Q: What does PBEsol give for the (110) surface of Fe3Sn (Fm-3m) (4.2 Å film)?
A: The work function is 4.65 eV.

Q: What does PBEsol give for a 2D form of ordered ZrS<sub>0.5</sub>SeTe<sub>0.5</sub>?
A: The work function is 5.06 eV.

Q: What does PBEsol give for RuCuAg(100) (I4mm, no. 107) (3.9 Å film)?
A: The work function is 4.38 eV.

Q: What does PBEsol give for Ti<sub>3</sub>Cr<sub>2</sub>N<sub>5</sub>(100) (C2/m, no. 12) (12.8 Å film)?
A: The work function is 3.66 eV.

When the (110) surface of Fe (Im-3m) is measured, the work function is 5.05 eV (bcc, single crystal, (110) face).
Task: estimate the PBEsol result for iron(110) (Im-3m, no. 229) (13.6 Å film).
Answer: work function 4.71 eV

Experiment gives SiC (4H, P63mc) a work function of 4.5 eV.
Task: estimate the r2SCAN result for silicon carbide(100) (Ama2, no. 40) (7.2 Å film).
Answer: work function 4.71 eV

Q: What does PBEsol give for FeCoNi<sub>2</sub>(110) (Pmmm, no. 47) (8.0 Å film)?
A: The work function is 5.23 eV.

Q: What does LDA give for a 2D form of ScInSe<sub>3</sub> (P3m1, no. 156) (2 layers) (remark: doubtful)?
A: The work function is 4.04 eV.

Task: estimate the r2SCAN result for η-MgZn<sub>2</sub>(10-10) (P6<sub>3</sub>/mmc, no. 194) (13.4 Å film).
Answer: work function 3.98 eV

Task: estimate the LDA result for ordered Hf<sub>0.5</sub>Ti<sub>0.5</sub>N(11-20) (P-6m2, no. 187) (9.0 Å film).
Answer: work function 4.06 eV

Q: What does PW91 give for TiNbN<sub>2</sub>(11-20) (P-6m2, no. 187) (4.4 Å film)?
A: The work function is 3.29 eV.

Q: What does PBE give for the (10-10) surface of AuCuGe2 (P-3m1) (10.3 Å film)?
A: The work function is 4.52 eV.

Q: What does PBE+D3(BJ) give for a 2D form of niobium diselenide (P6<sub>3</sub>/mmc, no. 194) (1 layer)?
A: The work function is 4.89 eV.

Q: What does r2SCAN give for Co<sub>2</sub>ZrSi<sub>2</sub>(100) (I4/mmm, no. 139) (7.4 Å film)?
A: The work function is 4.55 eV.

Q: What does LDA give for HfGa2-type TiAl<sub>2</sub>(001) (17.9 Å film)?
A: The work function is 4.48 eV.

Task: estimate the PBE result for NiCu<sub>2</sub>(100) (Immm, no. 71) (3.7 Å film).
Answer: work function 4.53 eV

Q: What does PBE give for Hf<sub>2</sub>TiCN<sub>2</sub>(010) (Imm2, no. 44) (6.8 Å film)?
A: The work function is 2.76 eV.

Q: What does r2SCAN+rVV10 give for the (001) surface of MoPt2-type VPt2 (Immm) (16.9 Å film)?
A: The work function is 5.34 eV.

Task: estimate the LDA result for AgCdIn(110) (Fmmm, no. 69) (4.7 Å film).
Answer: work function 4.31 eV

Q: What does LDA give for Y<sub>2</sub>Ni<sub>2</sub>SiTe(11-20) (R3m, no. 160) (6.4 Å film)?
A: The work function is 3.68 eV.

Task: estimate the PBE result for the (110) surface of B2 MgAg (Pm-3m) (13.9 Å film).
Answer: work function 4.08 eV

Q: What does PBEsol give for CoNiSi<sub>4</sub>(101) (P4/mmm, no. 123) (9.2 Å film)?
A: The work function is 5.07 eV.

Q: What does PBE give for NbReSi(10-10) (P-62m, no. 189) (17.8 Å film)?
A: The work function is 4.44 eV.

Task: estimate the HSE03 result for a (110)-cut slab of titanium dioxide (about 10 Å thick, with Se for the outermost O) (remark: doubtful: this k-mesh is coarse for a metal).
Answer: work function 5.56 eV

Task: estimate the r2SCAN result for As substituting for Te (As<sub>Te</sub>) (site 1 of 3) in a sheet of Hf<sub>2</sub>ZrSe<sub>3</sub>Te<sub>3</sub> (11.1% As).
Answer: work function 5.33 eV

Task: estimate the vdW-DF2 result for the (11-20) surface of HfTaN2 (P-6m2) (9.1 Å film).
Answer: work function 3.89 eV

Q: What does PBEsol give for a (10-10)-cut slab of lanthanum (about 10 Å thick)?
A: The work function is 3.12 eV.

Task: estimate the PBEsol result for PdNiGeSi(010) (Pmc2<sub>1</sub>, no. 26) (5.9 Å film).
Answer: work function 4.33 eV

Q: What does LDA give for PdNiSi<sub>2</sub>(100) (Pmn2<sub>1</sub>, no. 31) (8.5 Å film)?
A: The work function is 4.83 eV.

When C (graphene, P63/mmc) is measured, the work function is 4.5 eV (monolayer, UPS).
Q: What does rev-vdW-DF2 give for a sheet of rhombohedral graphite (C) (R-3m) (3 layers) (remark: doubtful)?
A: The work function is 4.46 eV.

Q: What does r2SCAN give for LuThAl<sub>6</sub>(11-20) (P-6m2, no. 187) (15.7 Å film)?
A: The work function is 3.78 eV.

Task: estimate the revPBE result for ordered W<sub>0.5</sub>Mo<sub>0.5</sub>(100) (Cmmm, no. 65) (9.4 Å film).
Answer: work function 3.86 eV